First-principles data

At the HSE06 level, NiTe2 [Pnnm] shows a calculated band-gap energy of 0.00 eV. When NiTe2 (P-3m1) is measured, the band gap is 0 eV (a metal, no gap).
According to r2SCAN, MgZnCuInS4 [I-4] (+4.5% [001]/[110] shear strain) has a total (electronic + ionic) dielectric constant of 8.8.
According to GW (G0W0@r2SCAN), CaTi2O4-type MgAl2O4 (+1% uniaxial deformation along [001]) has a calculated band-gap energy of 8.21 eV.
At the MS-PBEl level, CaMgLa2 [Fm-3m] shows an electronic density of states near the Fermi level (within about 0.2 eV) of 0.917 states/eV per atom and a Fermi-surface average of v_F of 3.741 10⁵ m/s.